According to PBEsol, Y2SSe2 (Immm) has a B_0 of 47 GPa. According to r2SCAN, magnesium telluride (MgTe) (Fm-3m) (+3% (111) biaxial strain) has a mean atomic volume of 27 Å³/atom. When unstrained MgTe (P63mc) is measured, the volume is 32.42 Å³/atom (diffraction). At the PBEsol level, HgRb2SiSe4 (I-42m) (remark: doubtful) shows an electron effective mass m* of 0.27 m_0. At the PET-OMAD-S (machine-learned potential) level, WZ indium monoarsenide shows a mean atomic volume of 28 Å³/atom. Experiment gives InAs (F-43m) a volume of 27.79 Å³/atom (diffraction). According to BEEF-vdW, BiCaBaF (P4/nmm) has a B_0 of 27 GPa. According to PBEsol, Cu2CdGeTe2Se2 (C2) (remark: without LO-TO splitting) has a highest-frequency Γ mode without LO–TO splitting of 244 cm⁻¹. According to PET-OMAD-S (machine-learned potential), LuAlO3 (Imma) (remark: without LO-TO splitting) has a highest-frequency Γ mode without LO–TO splitting of 728 cm⁻¹. According to PBEsol, ScGaBi2S6 (Pm) has a unit-cell edge length a of 6.200 angstrom, a b of 3.770 angstrom, a lattice parameter c of 10.59 angstrom, a volumetric mass density of 5.014 g/cm³, a mean distance to the closest neighbouring atom of 2.544 angstrom and an interaxial angle β in the conventional cell of 104.1 degrees. At the MACE-MPA-0 (machine-learned potential) level, CrTaNb (Imma) shows a mean atomic volume of 16 Å³/atom. At the SCAN0 level, PbCd5Se4Te2 (P3m1) shows a theoretical direct band gap of 2.000 eV. According to PBEsol, SrIn2O4 (Pnma) (-1% biaxial strain in the (010) plane) (remark: without LO-TO splitting) has a highest-frequency Γ mode without LO–TO splitting of 597 cm⁻¹. At the GW (G0W0@r²SCAN) level, KBiTe2 (R3m) (at 3 GPa) shows a theoretical direct band gap of 2.231 eV. According to r2SCAN, CrB-type YSi (Cmcm) (+3% biaxial strain in the (100) plane, other dimensions held) has a density of states within about 0.2 eV of the Fermi energy of 0.515 states/eV per atom, a ⟨v_F⟩ of 4.560 10⁵ m/s, an E_strain of 25.36 meV/atom and an average in-plane stress (σ_xx + σ_yy)/2 (tensile > 0) of 5.750 GPa. According to PBEsol, InPS (P21/m) has a P-site bond length averaged over the 3 nearest neighbours of 2.406 angstrom. According to HSE06, CuHfGe (P63/mmc) has a heat of formation of -0.5 eV atom⁻¹. According to r2SCAN, TiTaSiC3 (P3m1) (remark: without LO-TO splitting) has a highest-frequency Γ mode without LO–TO splitting of 731 cm⁻¹. At the WC level, Sn2TiO6 (P-31m) shows a heat of formation of -2.0 eV atom⁻¹. According to mBEEF, Bi2Sn2STe4 (R3m) (remark: doubtful) has an electron effective mass m* of 0.23 m_0. According to BEEF-vdW, AgLa (Pm-3m) (fixed LaIn cell) has a density of states within about 0.2 eV of the Fermi energy of 1.248 states/eV per atom, a ⟨v_F⟩ of 3.700 10⁵ m/s, an isotropically averaged Drude plasma energy of 4.127 eV and a product of resistivity and electron mean free path, averaged over directions of 14.15 10⁻¹⁶ Ω m². At the PBEsol level, ZnPtSn (F-43m) shows a Debye temperature derived from elastic moduli of 185.5 K. According to LAK, NaSnP (P3m1) has a heat of formation of -0.4 eV atom⁻¹. At the PBEsol level, AlRuZr (Cmcm) shows a heat of formation of -0.6 eV atom⁻¹. According to r²SCAN+D3(BJ)-ATM, Sr4P2ClBr (P2/m) has a static dielectric constant κ of 12. At the HSE06 level, Cu3Ti5 (P4/mmm) shows a heat of formation of -0.1 eV atom⁻¹.